Calculated properties

formula  symmetry  system  theory  result  measured
BaCu2Ga  R-3m, rhombohedral  -  DFT-r2SCAN  minimum ħω_p over polarizations 2.27 eV; solar absorptance α_s (flat surface) 40 %; plasmonic quality factor −ε_1/ε_2 at 555 nm 0.88; R at 555 nm 61 %; daylight transmittance at a film thickness of 10 nm 45 %; polarization-dependent reflectance difference (555 nm) 27 points  -
In4Sn  P-3m1, trigonal  -  r²SCAN+rVV10  total magnetic moment per atom 0.00 μB/atom  -
Sr4Re7O28Cl  P2  -  DFT-r2SCAN  total magnetic moment per atom 0.00 μB/atom  -
NaGeBr3  R3c, rhombohedral  -  r²SCAN+rVV10  mean atomic volume 31.1 Å3/atom  -
WOs  Pmma  -  the learned potential PET-MAD, at its own relaxed structure and not DFT's  mean atomic volume of the MLFF-optimized structure 14.96 Å3/atom; MLIP formation energy (MLIP-relaxed structures) 0.074 eV atom⁻¹; ML-potential decomposition energy (negative if stable, all structures relaxed with the same potential) 91 meV/atom  -
Ag2AlIO6  R3, rhombohedral  -  DFT-r2SCAN  formation energy -1.02 eV atom⁻¹  -
SmThN2Br  P3m1, trigonal  temperature: 300  DFT-PBEsol  lattice thermal conductivity along the most conductive direction at 300 K from the Boltzmann transport equation with PBEsol 10.19 W/mK; orientation-averaged κ_ph at 300 K with all elements monoisotopic, from PBEsol Boltzmann transport 7.61 W/mK; four-phonon scattering fraction for heat-carrying phonons at 300 K (BTE, PBEsol) 12 %; thermal-conductivity-weighted median phonon mean free path Λ_50 at 300 K (Boltzmann transport, PBEsol) 34.6 nm  -
BaIr2Al9  P6/mmm, hexagonal  -  phonons alone in r²SCAN, at 300 K  electronic mean free path ℓ at T = 300 K 18.7 nm  -
KCaBi  P4/nmm, tetragonal  -  r²SCAN+rVV10, quasi-harmonic to first order  α_V/3 at 300 K (r2SCAN) 23.3 ×10⁻⁶ K⁻¹; r2SCAN Grüneisen parameter γ at 300 K 1.30; isochoric temperature derivative of pressure at 300 K from r2SCAN 1.31 MPa/K  -
ScMgH4  P4/mmm, tetragonal  -  r²SCAN+rVV10  optical transmission window width above the lowest-energy plasmon 0.70 eV; width of the hyperbolic energy window 0.00 eV; C* (CIE L*C*h) 23; L* colour parameter 53; colour coordinate a* 21; b* color value (+ yellow, − blue) 10  -
Cs2Te3  Immm, orthorhombic  -  r²SCAN+rVV10  density 5.03 g/cm3; formation energy ΔE_cp relative to the most competing phases -15 meV/atom; cohesive energy 2.74 eV atom⁻¹  -
RhTe6I3  R-3c  -  r²SCAN+D4  mean atomic volume 34.9 Å3/atom  -
Rb2CdGe4  Imm2, orthorhombic  -  DFT-HSE06  calculated bandgap 1.61 eV  -
Li3Zn4TaSe8  P-4  -  DFT-r2SCAN  density 4.78 g/cm3; formation energy ΔE_cp relative to the most competing phases 52 meV/atom; cohesive energy 3.39 eV atom⁻¹  -
Y2Zn3P4  P6_3/mmc, hexagonal  temperature: 300  DFT-r2SCAN  lattice thermal conductivity along the most conductive direction at 300 K (BTE, r2SCAN) 9.02 W/mK; average lattice thermal conductivity κ_L at 300 K without isotope scattering (Boltzmann transport equation, r2SCAN) 7.17 W/mK; four-phonon scattering fraction for heat-carrying modes at 300 K from the Boltzmann transport equation with r2SCAN 10 %; phonon mean free path at 50% cumulative lattice thermal conductivity at 300 K (BTE, r2SCAN) 33.6 nm  -
HfNbS6  Pm  -  r²SCAN+D4  total magnetic moment per atom 0.00 μB/atom  -
TaO2(ClO2)  P21  -  DFT-PBE  density 4.63 g/cm3; formation energy ΔE_cp relative to the most competing phases 178 meV/atom; cohesive energy 5.15 eV atom⁻¹  -
LiBaP  P-6m2  -  r²SCAN+rVV10  formation energy -1.07 eV atom⁻¹  -
LaCd2SbO6  P-1, triclinic  -  DFT-r2SCAN  total magnetic moment per atom 0.00 μB/atom  -
TaS3  P-1, triclinic  -  r²SCAN+rVV10  mean atomic volume 19.0 Å3/atom  TaS3 (P21/m): volume 18.56 Å³/atom (diffraction)
ordered Ga0.5Al0.5P  R3m, rhombohedral  -  DFT-r2SCAN  total magnetic moment per atom 0.00 μB/atom  -
VP4  C2/c  -  DFT-PBEsol  mean atomic volume 15.3 Å3/atom  -
BaH2S2  Cmc21  -  r²SCAN+rVV10  formation energy -1.06 eV atom⁻¹  -
Lu3In3SiF22  Fm-3m, cubic  compare: mixture  PBEsol against the same mixture relaxed again  PBEsol decomposition energy ΔE_decomp (compound minus competing-phase mixture) 20 meV/atom  -